Within r²SCAN, Sc3RhCo2 intermetallic (No. 139) is found to have a volume per atom of 16.0 Å³/atom.

the uranium nickel silicide UNi2Si2 (No. 139) was studied in r²SCAN (remark: doubtful: the cells may be in different spin or electronic states, so their differences needn't come from the stated change), where its D(E) averaged from about 0.4 eV below to about 0.4 eV above EF equals 0.909 states/eV per atom, its spin polarisation in the vicinity of the Fermi level equals 13.70 % and its largest local spin magnetic moment μ_spin equals 2.121 μB.

AgPtCuAl5 intermetallic (No. 99) (ε_[001] = +0.75%, uniaxial) was studied in PBEsol, where its D(E) averaged from about 0.2 eV below to about 0.2 eV above EF equals 0.293 states/eV per atom, its E_strained − E_unstrained equals 0.396 meV per atom and its σ (uniaxial, tension positive) equals 1.053 GPa.

the silver bismuth gallium selenide Ag2BiGaSe4 (No. 12) was studied in rMS-RPBEl, where its D(E) averaged from about 0.2 eV below to about 0.2 eV above EF equals 0.170 states/eV per atom.

Ca4Ni4Al intermetallic (No. 12) ((010) plane strained biaxially by +0.75%) was studied in HISS, where its calculated bandgap energy equals 0.00 eV.

Within PBEsol, Fe7Co2 intermetallic (No. 164) ((0001) plane strained biaxially by +1.5%) is found to have a volume per atom of 11.2 Å³/atom.

Within WC, KNbO3 (Pm-3m) is found to have a volume per atom of 12.7 Å³/atom. Experiment gives KNbO3 (P4mm) a volume of 12.98 Å³/atom (diffraction).

Within PBEsol, the lutetium sulfide Lu3S4 (No. 12) is found to have a volume per atom of 21.6 Å³/atom.

In4BNP4 (No. 160) was studied in PET-OMat-S+D3(BJ) (machine-learned potential), where its ΔEf equals 0.09 eV atom⁻¹.

AlAsO4 (P21) was studied in r²SCAN, where its volume per atom equals 14.6 Å³/atom. When AlAsO4 (P3121) is measured, the volume is 13.68 Å³/atom (diffraction).

La4SbAs2Te (P2/m) was studied in PET-MAD-S 1.6 (machine-learned potential), where its ΔEf equals -1.81 eV atom⁻¹.

RuPt3 (P4/nmm) (at 5 GPa) was studied in BEEF-vdW, where its calculated bandgap energy equals 0.00 eV.

Within r2SCAN-L, Rb2CoF4 (I4/mmm) is found to have a total magnetic moment per atom of 0.43 Bohr magnetons per atom.

HfTaAl intermetallic (No. 194) was studied in MACE-MPA-0 (machine-learned potential), where its bulk modulus B0 equals 168 GPa.

the lead mercury sulfide PbHg4S5 (No. 139) was studied in r²SCAN, where its D(E) averaged from about 0.2 eV below to about 0.2 eV above EF equals 0.247 states/eV per atom.

Within r2SCAN+D3(BJ), the tantalum tungsten selenide TaW3Se8 (No. 25) is found to have a ΔEf of -0.68 eV atom⁻¹.